{"formula": "EuGa4", "sg": "I4/mmm", "xc": "DFT (r2SCAN)", "volume [Å³ per atom]": 20, "experiment": "volume = 20.94 Å³/atom (diffraction)"}
{"formula": "Cl4HgN2Ti2", "sg": "P2_1/c, no. 14", "xc": "r2SCAN+rVV10", "formation energy [eV per atom]": -1.5}